Simulation summary

Q: What does PET-OMat-S (machine-learned potential) give for orthorhombic Cu3Ge (biaxial ε∥ = +0.75%, (001) plane)?
A: The average volume per atom is 13 Å³ per atom.

Q: What does GGA-PBEsol give for MgCd3O4 in Cmmm?
A: The average volume per atom is 12 Å³ per atom.

Q: What does r²SCAN give for ordered In0.5Al0.5P0.5As0.5 in Cm?
A: The average volume per atom is 24 Å³ per atom.

Q: What does HSE give for Mn2Al2Ge in P-3m1 (remark: doubtful)?
A: The average volume per atom is 17 Å³ per atom.

Task: estimate the GGA-PBEsol result for Y3As2Bi in P-3m1.
Answer: average volume per atom 26 Å³ per atom

Task: estimate the GGA-PBEsol result for cubic ZnTe (ε_[110] = +2.4%, uniaxial).
Answer: average volume per atom 28 Å³ per atom
Experimentally, unstrained ZnTe (F-43m) has a volume of 28.22 Å³/atom (diffraction).

Task: estimate the optB88-vdW result for LaMgPtGe2 in I-4m2.
Answer: average volume per atom 21 Å³ per atom

Q: What does MACE-MPA-0 (machine-learned potential) give for ordered Hg0.25Cd0.75S0.25Te0.75 in Amm2?
A: The average volume per atom is 34 Å³ per atom.

Task: estimate the HSE result for LiNbOsSn in F-43m.
Answer: average volume per atom 16 Å³ per atom

Task: estimate the HSE result for Ag3VTe4 in P-43m (-2% biaxial strain in the (110) plane).
Answer: average volume per atom 34 Å³ per atom

Q: What does r²SCAN give for ordered TaGe0.5Si1.5 in P4mm?
A: The average volume per atom is 15 Å³ per atom.

Task: estimate the OFR2 result for MgYAg2 in P4/mmm.
Answer: average volume per atom 20 Å³ per atom

Q: What does MACE-MPA-0 (machine-learned potential) give for Al2CO in P-4m2?
A: The average volume per atom is 11 Å³ per atom.

Q: What does GGA-PBEsol give for NaCaSb in F-43m?
A: The average volume per atom is 33 Å³ per atom.

Q: What does BEEF-vdW give for Ta2RuNi in P4/mmm?
A: The average volume per atom is 15 Å³ per atom.

Q: What does GGA-PBEsol give for theta-MnN in I4/mmm (+1.5% uniaxial strain along [110])?
A: The average volume per atom is 9 Å³ per atom.

Task: estimate the MS2 result for K2SnTaO6 in Fm-3m.
Answer: average volume per atom 13 Å³ per atom

Task: estimate the GGA-PBEsol result for ordered Al0.5Ga0.5Sb in R3m (superlattice with a 4 + 4 repeat).
Answer: average volume per atom 29 Å³ per atom

Q: What does PBEsol+D3(BJ) give for AlN in P4_2/mnm (ε_[110] = -1.5%, uniaxial)?
A: The average volume per atom is 11 Å³ per atom.
Experimentally, unstrained AlN (P63mc) has a volume of 10.43 Å³/atom (diffraction).

Q: What does LDA give for ordered VS0.5SeTe0.5 in P3m1 (remark: doubtful)?
A: The average volume per atom is 19 Å³ per atom.

Q: What does PET-MAD-S 1.6 (machine-learned potential) give for CaLaAsS in R3m?
A: The average volume per atom is 27 Å³ per atom.

Task: estimate the GGA-PBEsol result for InGa2Al3As4Sb2 in Cm (ε_[100] = -1.5%, uniaxial).
Answer: average volume per atom 25 Å³ per atom

Task: estimate the GGA-PBEsol result for ordered W0.75Mo0.25Ta2 in Immm (at p = 4 GPa).
Answer: average volume per atom 17 Å³ per atom

Task: estimate the HSE result for HfZrNiS4 in Cm.
Answer: average volume per atom 19 Å³ per atom